DFT results

Within PET-OMAD-S (machine-learned potential), MoZr2TiSi8 (Amm2) (remark: without LO-TO splitting) is found to have a highest phonon wavenumber at q = 0 (without LO–TO splitting) of 449 cm^-1.

Within revPBE+D3, w-boron nitride (-2.4% biaxial strain parallel to (0001)) (remark: without LO-TO splitting) is found to have a highest phonon wavenumber at q = 0 (without LO–TO splitting) of 1171 cm^-1. Experiment gives unstrained BN (hexagonal, AA' stacking, P63/mmc) a highest zone-centre phonon of 1366 cm⁻¹ (Raman spectroscopy).

Within PET-OMAD-S (machine-learned potential), a 2D form of MoReS4 (remark: without LO-TO splitting) is found to have a highest phonon wavenumber at q = 0 (without LO–TO splitting) of 405 cm^-1.

Within PBE, NaLuO2 (R-3m) (remark: without LO-TO splitting) is found to have a highest phonon wavenumber at q = 0 (without LO–TO splitting) of 484 cm^-1.

Within PET-MAD-S 1.6 (machine-learned potential), B2 TiPt (external pressure of 9 GPa) (remark: without LO-TO splitting) is found to have a highest phonon wavenumber at q = 0 (without LO–TO splitting) of 176 cm^-1.

Within PET-OMat-S (machine-learned potential), WNb (Pm-3m) (remark: without LO-TO splitting) is found to have a highest phonon wavenumber at q = 0 (without LO–TO splitting) of 229 cm^-1.

wurtzite aluminium antimonide (P63mc) ([0001] axis strained uniaxially by -0.75%) was studied in PET-OMat-S (machine-learned potential) (remark: without LO-TO splitting), where its highest phonon wavenumber at q = 0 (without LO–TO splitting) equals 313 cm^-1. As measured, unstrained AlSb (F-43m) has a highest zone-centre phonon of 319 cm⁻¹ (infrared reststrahlen reflectivity).

wurtzite gallium monoarsenide was studied in PBEsol (remark: without LO-TO splitting), where its highest phonon wavenumber at q = 0 (without LO–TO splitting) equals 264 cm^-1. In the lab, GaAs (P63mc) shows a highest zone-centre phonon of 267 cm⁻¹ (nanostructure, Raman scattering at room temperature).

Within CHGNet 0.3.0 (machine-learned potential), a sheet of Al2SeS (remark: without LO-TO splitting) is found to have a highest phonon wavenumber at q = 0 (without LO–TO splitting) of 495 cm^-1.

Within PET-OMAD-S (machine-learned potential), NbP (P-6m2) (remark: without LO-TO splitting) is found to have a highest phonon wavenumber at q = 0 (without LO–TO splitting) of 363 cm^-1. In experiments on NbP (non-centrosymmetric body-centred tetragonal (NbAs type), I41md), the highest zone-centre phonon is 389.2 cm⁻¹ (single crystal, 300 K, polarized micro-Raman).

ordered InGa0.5Al0.5O3 (R3) was studied in SevenNet-l3i5 (machine-learned potential) (remark: without LO-TO splitting), where its highest phonon wavenumber at q = 0 (without LO–TO splitting) equals 636 cm^-1.

Within PBEsol, nickel diarsenide (Fm-3m) ([110] axis strained uniaxially by +1.5%) (remark: without LO-TO splitting) is found to have a highest phonon wavenumber at q = 0 (without LO–TO splitting) of 183 cm^-1.

Within r2SCAN, ScTaO4 (P-4m2) (remark: without LO-TO splitting) is found to have a highest phonon wavenumber at q = 0 (without LO–TO splitting) of 690 cm^-1.

Within PBEsol, 4H-Ge (P63/mmc) (remark: without LO-TO splitting) is found to have a highest phonon wavenumber at q = 0 (without LO–TO splitting) of 286 cm^-1. Experimentally, Ge (diamond cubic, Fd-3m) has a highest zone-centre phonon of 300.5 cm⁻¹ (300 K, micro-Raman spectroscopy).

nickel disilicide (Fm-3m) was studied in LDA (remark: without LO-TO splitting), where its highest phonon wavenumber at q = 0 (without LO–TO splitting) equals 334 cm^-1.

Within WC, phenacite-type trigermanium tetranitride (remark: without LO-TO splitting) is found to have a highest phonon wavenumber at q = 0 (without LO–TO splitting) of 873 cm^-1. As measured, Ge3N4 (Fd-3m) has a highest zone-centre phonon of 854 cm⁻¹ (polycrystal, Raman).

cuprous hydride (P63mc) (+1% biaxial strain parallel to (10-10)) was studied in PBEsol (remark: without LO-TO splitting), where its highest phonon wavenumber at q = 0 (without LO–TO splitting) equals 1182 cm^-1.

Within GFN1-xTB (tight binding), ordered AlP0.75As0.25 (Amm2) (-3.6% biaxial strain in (001), no Poisson relaxation) (remark: without LO-TO splitting) is found to have a highest phonon wavenumber at q = 0 (without LO–TO splitting) of 438 cm^-1.

ordered W0.5Mo0.5Te2 (P-6m2) (+1% biaxial strain parallel to (0001)) was studied in rev-vdW-DF2 (remark: without LO-TO splitting), where its highest phonon wavenumber at q = 0 (without LO–TO splitting) equals 281 cm^-1.

Zr2N2O (I4/mmm) (external pressure of 1.5 GPa) was studied in PET-MAD-S 1.6 (machine-learned potential) (remark: without LO-TO splitting), where its highest phonon wavenumber at q = 0 (without LO–TO splitting) equals 746 cm^-1.

ordered YSc0.5In0.5N2 (P2/m) (-1.5% biaxial strain in (010), no Poisson relaxation) was studied in PBEsol (remark: without LO-TO splitting), where its highest phonon wavenumber at q = 0 (without LO–TO splitting) equals 594 cm^-1.

Within PET-OMat-S (machine-learned potential), chalcopyrite cadmium silicon diarsenide (remark: without LO-TO splitting) is found to have a highest phonon wavenumber at q = 0 (without LO–TO splitting) of 368 cm^-1.

Within PBEsol, CrB-type YbSi (remark: without LO-TO splitting) is found to have a highest phonon wavenumber at q = 0 (without LO–TO splitting) of 377 cm^-1.

Y2Ge2Te5 (P-3m1) was studied in rVV10 (remark: without LO-TO splitting), where its highest phonon wavenumber at q = 0 (without LO–TO splitting) equals 181 cm^-1.

Within SevenNet-0 (machine-learned potential), GeSi5 (I-4m2) (-2.25% biaxial strain in the (001) plane) (remark: without LO-TO splitting) is found to have a highest phonon wavenumber at q = 0 (without LO–TO splitting) of 404 cm^-1.

ordered Ge0.75Si0.25 (P-4m2) (-1% biaxial strain parallel to (100)) was studied in GFN1-xTB (tight binding) (remark: without LO-TO splitting), where its highest phonon wavenumber at q = 0 (without LO–TO splitting) equals 332 cm^-1.

LiAsSe2 (C2/m) was studied in PET-OMAD-S (machine-learned potential) (remark: without LO-TO splitting), where its highest phonon wavenumber at q = 0 (without LO–TO splitting) equals 266 cm^-1.

A 2D form of hafnium(IV) sulfide (in-plane εxx = εyy = +1.5%) was studied in PBEsol (remark: without LO-TO splitting), where its highest phonon wavenumber at q = 0 (without LO–TO splitting) equals 321 cm^-1.

AgMgGa2Ge2 (P3m1) was studied in PET-OMat-S (machine-learned potential) (remark: without LO-TO splitting), where its highest phonon wavenumber at q = 0 (without LO–TO splitting) equals 191 cm^-1.

Within PBE, Be2RuPt (P4/mmm) (remark: without LO-TO splitting) is found to have a highest phonon wavenumber at q = 0 (without LO–TO splitting) of 481 cm^-1.

A sheet of MoSSe was studied in LDA (remark: without LO-TO splitting), where its highest phonon wavenumber at q = 0 (without LO–TO splitting) equals 399 cm^-1.

CaPbTi2O6 (P4mm) (external pressure of 5 GPa) was studied in PBE (remark: without LO-TO splitting), where its highest phonon wavenumber at q = 0 (without LO–TO splitting) equals 823 cm^-1.